CoFe2As3 [Cmc2_1] by r2SCAN -> volume 14 Å³ per atom
UYSr2O6 [P2_1/c] by r²SCAN+U -> volume 15 Å³ per atom
manganese dioxide [Pbcn] by r²SCAN+U+rVV10 -> volume 9 Å³ per atom; vs experimental value: MnO2 (P42/mnm): volume 9.30 Å³/atom (diffraction)
MnCrVS3 [Cc] by r2SCAN -> volume 16 Å³ per atom
ZrBa2S4 [I4/mmm] by r²SCAN+rVV10 -> volume 28 Å³ per atom
defect chalcopyrite Al2HgS4 by PBE -> volume 23 Å³ per atom; vs experimental value: volume 22.07 Å³/atom (diffraction)
BaCoO3 [Cmc21] by r²SCAN+U -> volume 17 Å³ per atom; vs experimental value: BaCoO3 (P-6m2): volume 13.11 Å³/atom (diffraction)
CaSr2Br6 [Pnnm] by r²SCAN+rVV10 -> volume 35 Å³ per atom
NiMgSi2O6 [C2/c] by r²SCAN+U -> volume 10 Å³ per atom
hexagonal pentatitanium trisilicide by PBE -> volume 15 Å³ per atom; vs experimental value: volume 15.57 Å³/atom (diffraction)
cobalt(III) phosphate [P3_121] by r²SCAN+U -> volume 14 Å³ per atom
Ti2AlCsO6 [R3m] by r2SCAN -> volume 14 Å³ per atom
AgAsO3 [R-3] by r²SCANh -> volume 12 Å³ per atom; vs experimental value: AgAsO3 (Pca21): volume 13.57 Å³/atom (diffraction)
thallium cobalt trichloride [Pnma] by r²SCAN+U+rVV10 -> volume 23 Å³ per atom
Mn2Ge [P4/nmm] by r2SCAN -> volume 15 Å³ per atom
lead(II) sulfide [Cmcm] by r²SCAN+rVV10 -> volume 26 Å³ per atom; vs experimental value: PbS (Fm-3m): volume 26.15 Å³/atom (diffraction)
Ni2PbTeO6 [Cmcm] by r²SCAN+rVV10 -> volume 14 Å³ per atom
Mo2Nb2GdH5 [I4/mmm] by r2SCAN -> volume 11 Å³ per atom
MoZr2B2 [P4/mbm] by r2SCAN -> volume 14 Å³ per atom
Heusler MnPd2Ge by PBE -> volume 15 Å³ per atom
Cu2RbCl3 [Cmcm] by HSE06 -> volume 26 Å³ per atom
YCrO4 [I41/a] by PBE+U -> volume 12 Å³ per atom; vs experimental value: YCrO4 (I41/amd): volume 13.17 Å³/atom (diffraction)
LuNpN2 [P4/nmm] by r2SCAN -> volume 14 Å³ per atom
NiZr3Si3 [C2/m] by r2SCAN -> volume 16 Å³ per atom